Calculations on CdO (space group Fm-3m) with PBEsol yield a V/N of 13.0 Å³ per atom. In experiments on it, the volume is 12.95 Å³/atom (diffraction).

With HSE06, we obtain for ZrCu2F8 (space group I422) a V/N of 13.4 Å³ per atom.

With MACE-MPA-0+D3(BJ) (machine-learned potential), we obtain for Rb2TeBr6 (space group I4/m) a V/N of 35.2 Å³ per atom.

Calculations on In2BaTe4 (space group P4/nbm) with PBEsol yield a V/N of 36.2 Å³ per atom.

With PBEsol, we obtain for TiZr5Hf2C4N4 (space group C2/m) a V/N of 11.9 Å³ per atom.

With PET-OMat-S (machine-learned potential), we obtain for ZnGeSbP (space group I212121) a V/N of 24.8 Å³ per atom.

With optPBE-vdW, we obtain for Sn4NbTa3Zr2Hf2 (space group C2) a V/N of 21.4 Å³ per atom.

Calculations on ZnHg4CdS6 (space group Cm) with Stillinger-Weber (force field) yield a V/N of 24.1 Å³ per atom.

With MACE-MPA-0 (machine-learned potential), we obtain for ZnCdLa2P2O2 (space group P-4m2) a V/N of 19.0 Å³ per atom.

With PBEsol, we obtain for Fe2YbGe2 (space group I4/mmm) a V/N of 15.4 Å³ per atom.

With PBEsol, we obtain for Co2RhSc3 (space group P4/mmm) a V/N of 15.1 Å³ per atom.

With r2SCAN, we obtain for Pd8Rh (space group I4/mmm) a V/N of 14.8 Å³ per atom.